First-principles data

r2SCAN meta-GGA predicts that CrSiMo2N4 (P-6m2) (1 + 1 superlattice) has a volume of 9.0 Å³/atom. PET-OMat-S (machine-learned potential) predicts that PdNiTe2Se2 (P2/m) (1 + 1 superlattice) has a volume of 22.1 Å³/atom. DFT (PBE) gives Ga2NP (R3m, rhombohedral) a volume of 16.2 Å³/atom. PW91 gives kesterite CZTSe (I-4, tetragonal) a volume of 24.1 Å³/atom. Experiment gives Cu2ZnSnSe4 (I-42m) a volume of 22.93 Å³/atom (diffraction). r2SCAN meta-GGA gives ordered In0.5Ga0.5Sb (P3m1, trigonal) (3/3 superlattice) a volume of 32.1 Å³/atom. PBE+D3(BJ) predicts that ordered Hf0.5Ti0.5SeTe0.5S0.5 (P3m1, trigonal) (2/2 superlattice) has a volume of 22.8 Å³/atom. DFT (PBE) predicts that ordered ZnTe0.25Se0.25S0.5 (P-4m2, tetragonal) (2/2 superlattice) has a volume of 23.2 Å³/atom. MACE-MPA-0 (machine-learned potential) predicts that FeNiB2 (Pmn21) has a volume of 7.9 Å³/atom. DFT (PBE) gives ZrTiN2 (P4/mmm) (3 + 3 superlattice) a volume of 11.0 Å³/atom. r2SCAN meta-GGA gives Al2ScYN4 (Cm, monoclinic) a volume of 11.0 Å³/atom. PET-MAD-S 1.6 (machine-learned potential) gives SnCs2Br3Cl3 (R-3m, rhombohedral) (2/2 superlattice) a volume of 34.4 Å³/atom. DFT (PBE) gives GaCuSeS (I2_12_12_1, orthorhombic) (3/3 superlattice) a volume of 20.9 Å³/atom.